C5H8O4 (P21/c): theory against experiment

### Volume
| source | value | notes |
|---|---|---|
| r²SCAN+rVV10 | 9.09 Å³/atom | calculated |
| expt. | 9.66 Å³/atom | 90 K, diffraction |
| expt. | 9.87 Å³/atom | 170 K, diffraction |